Simulation summary

ilmenite-type manganese metastannate, (0001) plane strained biaxially by -2.25% by r²SCAN -> largest atomic spin magnetic moment 4.517 μ_B, E(ε) − E(0) 13.05 meV per atom, average in-plane stress (tensile positive) -7.632 GPa
NaTl2MnO3 in P42/mnm by r²SCAN -> largest atomic spin magnetic moment 3.640 μ_B
Mg2Mn9GaO16 in No. 160 by PBE+U -> largest atomic spin magnetic moment 4.560 μ_B
Hf2ZrMoO8 in No. 38 by DFT-LDA -> largest atomic spin magnetic moment 1.610 μ_B
Sr3CoO4F in No. 140 by PBE+U -> largest atomic spin magnetic moment 2.950 μ_B
CdSn3Cu2O6 in No. 99 by HSE (remark: doubtful) -> largest atomic spin magnetic moment 0.627 μ_B
InCrBr3 in No. 14 by DFT-LDA -> largest atomic spin magnetic moment 4.060 μ_B
La2BiNiO6 in No. 123 by LDA+U (remark: doubtful) -> largest atomic spin magnetic moment 1.714 μ_B
GdCuInO4 in No. 107, at 6 GPa by GGA-PBEsol -> largest atomic spin magnetic moment 6.768 μ_B
Li2Fe12P7 in No. 174 by GGA-PBE -> largest atomic spin magnetic moment 1.280 μ_B
sodium manganese(III) oxide (NaMnO2) in No. 2 by WC -> largest atomic spin magnetic moment 3.036 μ_B; vs measured: ordered moment 2.92 μB (for Mn, neutron powder diffraction)
NaMnAs in P4/nmm, +2.4% biaxial strain in the (110) plane, other dimensions held by GGA-PBEsol -> largest atomic spin magnetic moment 3.401 μ_B, E(ε) − E(0) 6.012 meV per atom, average in-plane stress (tensile positive) 2.065 GPa; vs measured: unstrained NaMnAs (PbFCl type, P4/nmm): ordered moment 4.01 μB (for Mn, extrapolated to 0 K)
YDy3Ni4Sb4 in No. 215, at 12 GPa by r²SCAN -> largest atomic spin magnetic moment 4.926 μ_B
LaYMn2O6 in No. 164 by r²SCAN -> largest atomic spin magnetic moment 3.185 μ_B
KNiZr2F11 in No. 2 by r²SCAN -> largest atomic spin magnetic moment 1.800 μ_B
LaBiFe2O6 in No. 146 by mBJ -> largest atomic spin magnetic moment 4.004 μ_B
BiMn2ScO6 in No. 146, ε_biax = -2.4% in the (0001) plane, all other strains zero by HSE -> largest atomic spin magnetic moment 4.275 μ_B
Y2Mn2O7 in Fd-3m by r²SCAN -> largest atomic spin magnetic moment 2.890 μ_B
CdMnTe2 in No. 8 by HSE -> largest atomic spin magnetic moment 4.423 μ_B
EuZn2Sb2 in No. 164, at 6 GPa by r²SCAN -> largest atomic spin magnetic moment 6.830 μ_B
NaV2O5 in No. 59 by GGA-PBEsol -> largest atomic spin magnetic moment 0.357 μ_B
vanadium(IV) telluride (VTe2), atomically thin sheet, fixed MoTe2 cell by GGA-PBEsol -> largest atomic spin magnetic moment 0.830 μ_B
KFeTe2 in C2/c, +3% biaxial strain in the (010) plane by mBJ -> largest atomic spin magnetic moment 3.298 μ_B
Mg3NiO4 in No. 221 by HSE -> largest atomic spin magnetic moment 1.635 μ_B
Rb4V2O7 in No. 12 by PBE+U -> largest atomic spin magnetic moment 0.000 μ_B
Mo3Ni3B in Fd-3m by GGA-PBE -> largest atomic spin magnetic moment 0.000 μ_B
YCrO3 in Pnma, spins ferromagnetic by LAK -> largest atomic spin magnetic moment 2.837 μ_B; vs measured: YCrO3 (Pnma): ordered moment 2.45 μB (for Cr, at 12 K, by neutron diffraction, on a powder)
CoCrNiO4 in No. 74 by PBE+U -> largest atomic spin magnetic moment 2.920 μ_B
Y11Co4Bi9 in No. 65 by GGA-PBE -> largest atomic spin magnetic moment 0.010 μ_B
vanadium(IV) oxide (VO2) in No. 87 by GGA-PBE -> largest atomic spin magnetic moment 0.791 μ_B
FeNiF4 in No. 65 by r²SCAN -> largest atomic spin magnetic moment 3.413 μ_B
TiPt3SSe7 in No. 156, ε_biax = +2.4% in the (11-20) plane, all other strains zero by PBE+D3(BJ) -> largest atomic spin magnetic moment 0.082 μ_B, E(ε) − E(0) 8.980 meV per atom, average in-plane stress (tensile positive) 2.793 GPa